Computed values

Formula; Space group; Case; lab value; Method; Remark; Result
tetragonal Ga₂Mn₃N₂V₃; P4̄m2; -; -; MACE-MPA-0 (machine-learned potential); -; bulk modulus B_0 145 GPa
delta-NW; -; +0.5% uniaxial strain along [1-100]; -; DFT-r2SCAN; -; "density of states within about 0.2 eV of the Fermi energy 0.493 states/eV per atom; average Fermi velocity 7.285 10⁵ m/s; E_strain 0.376 meV per atom; uniaxial tensile stress (negative in compression) 2.695 GPa"
monoclinic Ge₂Si₄W₃; C2/m; -; -; SevenNet-0 (machine-learned potential); -; atomic volume 14 Å³/atom
rhombohedral Au₃PS₃; R3c; -; -; PET-OMat-S (machine-learned potential); -; bulk modulus B_0 31 GPa
monoclinic ordered Mg₀.₅Cd₀.₅CuO₂; Pm; -; -; DFT-PBE; doubtful: the cell may not be fully relaxed; magnetization M 0.2 μ_B/atom
tetragonal AgBiSe₂; P4/mmm; -; AgBiSe2 (P-3m1): band gap 0.6 eV (at an unstated temperature); revPBE+D3(BJ); -; calculated E_g 0.0 eV
neighborite (F₃MgNa); -; +0.75% biaxial strain in the (001) plane; -; PBEsol0; -; calculated smallest valence-to-conduction band gap at the same k-point 9.953 eV
monoclinic O₈Ti₃W; Cm; -; -; DFT (LDA); -; "cell length a 9.779 Å; lattice parameter b 3.901 Å; unit-cell parameter c 7.493 Å; density 5.729 g/cc; avg. NN distance r_NN 1.908 Å; β (conventional cell) 112.5 °"
tetragonal PbTiO3; P4mm; -; electronic permittivity 7 (300 K), refractive index 2.75 (tetragonal, at 589 nm); DFT-PBEsol; -; "lowest optical phonon frequency at Γ (imaginary shown as negative) 89.31 1/cm; mean high-frequency relative permittivity 7.186; directionally averaged long-wavelength refractive index 2.681; optical anisotropy Δn (n_e − n_o) -0.109"
cubic ordered W₀.₅Mo₀.₅O₃; Fm3̄m; -2.4% biaxial strain in the (001) plane; -; DFT-PBE; -; "E_strain 31.53 meV per atom; ⟨σ_∥⟩ (tension positive) -16.69 GPa"
CuZnSn2O6; R3; -; -; DFT-r2SCAN; -; "density of states within about 0.2 eV of the Fermi energy 0.456 states/eV per atom; degree of spin polarisation around E_F -99.92 %; maximum spin magnetic moment on a single atom 0.651 Bohr magnetons"
monoclinic ordered Mg₀.₂₅Cd₀.₂₅Zn₀.₅O; Pm; +1.5% shear strain between [100] and [010]; -; PBE0@PBE; -; calculated E_g 3.1 eV